compound	symmetry	system	expt.	method	remark	result
intermetallic CoNiCu	C2, no. 5	-	-	MACE-MPA-0 (machine-learned potential)	-	bulk modulus B<sub>0</sub> 177 GPa
HgPSeS<sub>2</sub>	-	isolated sheet, in the HgSbSeS<sub>2</sub> lattice	-	PBEsol	-	conduction band minimum below the vacuum level 4.43 eV
ZrSi<sub>2</sub>O<sub>6</sub>	C2, no. 5	+1% [100] uniaxial strain	-	PBE	-	atomic volume 16.4 A^3/atom
GeSSe	P3m1, no. 156	-	-	PET-MAD-S 1.6 (machine-learned potential)	doubtful: it includes the strain energy of another functional's geometry	ΔH<sub>f</sub> -0.20 eV per atom
CdHg2S3	Cm	-2% biaxial strain in the (100) plane	-	Stillinger-Weber (force field)	-	atomic volume 24.4 A^3/atom
Ga2SeS	P3m1	+3% uniaxial strain along [1-100]	-	HSE06@PBE	-	calculated energy band gap 1.44 eV
BiFe2SbO6	Cm	-	-	vdW-DF	-	highest spin moment of any atom 3.981 Bohr magnetons
Zr4C3N	Pm-3m	on the lattice of Ti4C3N	-	LDA (VWN)	doubtful	electronic density of states near the Fermi level (within about 0.2 eV) 0.168 states/eV per atom
AlTaO4	Pbcn	-	volume 10.06 Å³/atom (diffraction)	PBEsol	-	atomic volume 10.0 A^3/atom
Hf<sub>2</sub>ZrSe<sub>6</sub> (hafnium zirconium selenide)	P-31m, no. 162	-	-	PBE+D3(BJ)	-	length of lattice vector a 6.445 Å; lattice parameter c 6.067 Å; mass density 7.015 g/cm3; average nearest-neighbor distance 2.668 Å; shortest Zr–X distance (X in the first shell) 2.686 Å; maximum first-shell Zr–neighbour separation r<sub>max</sub> 2.686 Å
GeSi<sub>2</sub>O<sub>6</sub>	C2, no. 5	(001) plane strained biaxially by +3%, remaining dimensions unchanged	-	PBEsol	-	average nearest-neighbor distance 1.651 Å; shortest O–X distance (X in the first shell) 1.634 Å
ScCu<sub>2</sub>GaO<sub>4</sub> (scandium copper gallium oxide)	P-3m1, no. 164	-	-	MACE-MPA-0+D3(BJ) (machine-learned potential)	-	wavenumber of the lowest-lying optical phonon at the Brillouin zone centre (negative if imaginary) 45.06 cm^-1
MnP-type iron monophosphide	Pnma, no. 62	-	formation enthalpy -30 kcal/mol (298 K)	PBE	-	ΔH<sub>f</sub> -0.61 eV per atom
Rb<sub>2</sub>LiBiCl<sub>6</sub> (rubidium lithium bismuth chloride)	P4/mmm, no. 123	-	-	PBE	-	atomic volume 32.3 A^3/atom
CsFeS<sub>2</sub> (cesium iron sulfide)	Immm, no. 71	+1% [010] uniaxial strain	-	r2SCAN	-	harmonic average of the effective mass of holes over crystal directions 1.413 m_0; highest spin moment of any atom 3.270 Bohr magnetons; energy relative to the unstrained structure 0.347 meV atom⁻¹; σ (uniaxial, tension positive) 0.361 GPa
CdI2-type tin diselenide	-	-	-	LDA	-	bulk modulus B<sub>0</sub> 44 GPa
GeSi2	P3m1	-3% uniaxial strain along [0001]	-	PW91	-	atomic volume 21.4 A^3/atom
AlSnTe<sub>2</sub> (aluminum tin telluride)	P4/mmm, no. 123	-	-	PET-OMat-S (machine-learned potential)	without LO-TO splitting	highest optical phonon frequency at Γ 92 cm^-1
ferric oxide	R-3c, no. 167	(0001) plane strained biaxially by +3%, remaining dimensions unchanged	-	PBEsol	-	average nearest-neighbor distance 1.917 Å; shortest Fe–X distance (X in the first shell) 1.917 Å; maximum first-shell Fe–neighbour separation r<sub>max</sub> 1.971 Å
Sc<sub>8</sub>O<sub>8</sub>STe<sub>3</sub>	P4/mmm, no. 123	-	-	PBEsol	-	mass density 4.884 g/cm3; average nearest-neighbor distance 2.301 Å; length of lattice vector a 3.653 Å; lattice parameter c 23.00 Å; average distance from the Sc site to its 4 nearest neighbors 2.077 Å
PtMn3	Pm-3m	-	-	MACE-MPA-0 (machine-learned potential)	not the ground state	G<sub>VRH</sub> 80.00 GPa; Hill Young's modulus E<sub>H</sub> 199.8 GPa; elastic tensor component C<sub>11</sub> 191.5 GPa; elastic tensor component C<sub>12</sub> 103.3 GPa; elastic tensor component C<sub>44</sub> 119.1 GPa; isotropic Poisson ratio (VRH) 0.249
Hf<sub>2</sub>Ti<sub>2</sub>C<sub>3</sub>N	R-3m, no. 166	(0001) biaxial strain, ε = +1%	-	PBEsol	-	length of lattice vector a 3.179 Å; lattice parameter c 30.34 Å; mass density 9.429 g/cm3; average nearest-neighbor distance 2.214 Å; shortest Hf–X distance (X in the first shell) 2.219 Å; maximum first-shell Hf–neighbour separation r<sub>max</sub> 2.290 Å
GaB<sub>3</sub>N<sub>3</sub>P	P3m1, no. 156	-	-	PET-OMAD-S+D3(BJ) (machine-learned potential)	-	ΔH<sub>f</sub> 0.04 eV per atom
ZrVC<sub>2</sub> (zirconium vanadium carbide)	P4/mmm, no. 123	(001) biaxial strain, ε = -1.5%	-	PBEsol	-	length of lattice vector a 3.097 Å; lattice parameter c 4.403 Å; mass density 6.536 g/cm3; average nearest-neighbor distance 2.190 Å; shortest V–X distance (X in the first shell) 2.190 Å; maximum first-shell V–neighbour separation r<sub>max</sub> 2.202 Å
PtCo<sub>2</sub>Si<sub>6</sub> (platinum cobalt silicide)	P-3m1, no. 164	-	-	r2SCAN	-	electronic density of states near the Fermi level (within about 0.2 eV) 0.244 states/eV per atom
SnNiSbF<sub>7</sub>	Cmcm, no. 63	-	-	r2SCAN	-	highest spin moment of any atom 1.720 Bohr magnetons
Sc<sub>2</sub>InN<sub>3</sub> (scandium indium nitride)	C2/m, no. 12	(001) biaxial strain, ε = -1.6%	-	LDA	-	harmonic average of the effective mass of holes over crystal directions 0.452 m_0; avg. in-plane stress (+ = tension) -7.576 GPa
GaIn3O6	Cm	+2.4% biaxial strain in the (001) plane, other dimensions held	-	PET-OMAD-S (machine-learned potential)	-	energy relative to the unstrained structure 13.64 meV atom⁻¹; avg. in-plane stress (+ = tension) 6.823 GPa
Tl<sub>2</sub>LiInCl<sub>6</sub> (thallium lithium indium chloride)	P-3m1, no. 164	-	-	PBE	-	electron band mass 0.91 m_0
GeSiO4	I-4	+0.75% biaxial strain in the (001) plane	-	PET-MAD-S 1.6 (machine-learned potential)	-	atomic volume 15.5 A^3/atom
ordered Sn<sub>0.5</sub>Ge<sub>0.5</sub>O	P4/nmm, no. 129	-	-	vdW-DF-cx	-	ΔH<sub>f</sub> -1.28 eV per atom
KInS<sub>2</sub> (potassium indium sulfide)	R-3m, no. 166	in the KLuS<sub>2</sub> lattice	-	PBE0@PBE	-	calculated energy band gap 3.25 eV